Computed values

When Ba$_{2}$PdLi in R3m, No. 160 is calculated with LDA (VWN), the DOS within ~0.2 eV of E$_{F}$ is 0.977 states/eV per atom and the average electron speed at the Fermi level is 2.751 10⁵ m/s.
We ran WC on Ir$_{4}$Cu$_{3}$ in R3, No. 146 and found that its DOS within ~0.2 eV of E$_{F}$ is 0.979 states/eV per atom.
When Ta$_{2}$NbN$_{3}$ in Amm2, No. 38 is calculated with DFT-LDA, the DOS within ~0.2 eV of E$_{F}$ is 0.062 states/eV per atom.
We ran PBEsol+SOC on rhombohedral lanthanum ferrite in R-3c, No. 167 (+2.4% biaxial strain in the (0001) plane) and found that its DOS within ~0.2 eV of E$_{F}$ is 0.543 states/eV per atom, its maximum spin magnetic moment on a single atom is 3.333 μB and its largest orbital moment magnitude on any atom is 0.054 μB. In the lab, unstrained LaFeO3 (orthorhombic perovskite, Pnma) shows an ordered moment of 4.6 μB (for Fe).